Simulation summary

Ca2Au2Cu [Immm] | AM05 (remark: doubtful: it relaxed to a cell whose proportions differ from the given one's by over 8%; without LO-TO splitting) | maximum zone-center phonon frequency (no LO-TO splitting) 212 1/cm
In₂SrO₄ [P2₁/m] | DFT (PBEsol) | mean atomic volume 14.7 Å³/atom; vs expt.: In2SrO4 (Pnma): volume 13.10 Å³/atom (diffraction)
Sr₂SiO₄ [Fddd], (010) facet, 10.2 Å slab | hybrid DFT (HSE06) | calculated lowest direct bandgap 3.929 eV
BiAs₅Sb₂Se₄Te₈ [Pm] | rev-vdW-DF2 (remark: doubtful: the cells may differ in a second way, such as a distortion that only some of them made, so their differences needn't come from the stated change) | enthalpy of mixing ΔH_mix from the R3m end members Bi₃SbSe₂Te₄ and As₃SbSe₂Te₄ 14.43 meV/atom
Sn₂NbSe₆ [C2/m] | rVV10 | formation energy per atom -0.43 eV/atom
AlPdSr₂ [R3m], (11-20) facet, 17.4 Å slab | DFT (r2SCAN) | mean nearest-neighbour distance 2.860 Å | distance between the top and bottom atomic planes of the slab 15.37 Å | separation of the closest pair of atoms 2.412 Å
FeRuSrGe₂ [I-4m2], (100) facet, 6.1 Å slab | DFT (PBEsol) | electron work function 3.82 eV
Mg₂GeO₄ [Fd-3m], phosphorus-on-germanium substitution, 1 in every 8 substituted | DFT (r2SCAN) (remark: doubtful) | total magnetic moment per cell 0.405 Bohr magnetons | maximum local spin moment 0.012 Bohr magnetons
TeSe₂ [C2/m], sheet, thickness of 4 layers | HSE06+D3 | calculated Eg 1.36 eV
ScZrGa4 [Imm2] | DFT (r2SCAN) | a-axis lattice constant 4.017 Å | lattice parameter b 6.615 Å | c lattice constant 7.915 Å
GaCuAu₄ [Cmmm] | hybrid DFT (HSE06) | calculated Eg 0.00 eV
SnGe₂STe₂ [P3m1], neutral tin vacancy defect, 24-atom simulation cell, with respect to the elemental phases | TPSS | E_form 0.98 eV